Formula & Symmetry & System & Theory & Remark & Result & experiment \\
\hline
3R-WS2 & R3m & - & GFN1-xTB (tight binding) & doubtful: it relaxed to a cell whose proportions differ from the given one's by over 8% & arithmetic mean of the Voigt and Reuss shear moduli 38.63 GPa; Hill Young's modulus E$_{H}$ 96.01 GPa; elastic stiffness coefficient c$_{11}$ 207.1 GPa; elastic stiffness coefficient c$_{12}$ 39.95 GPa; elastic stiffness coefficient c$_{13}$ 15.36 GPa; elastic stiffness coefficient c$_{33}$ 75.89 GPa & WS2 (P63/mmc): Young's modulus = 302.4 GPa (monolayer) \\
TiTe$_{2}$ & #186 & two-dimensional crystal, 4 layers thick & r2SCAN+D3(BJ)-ATM+SOC & - & E$_{vac}$ − E$_{F}$ 4.9 eV & TiTe2 (1T-CdI2 type, P-3m1): work function = 5.5 eV ((001) face, very-low-energy electron diffraction) \\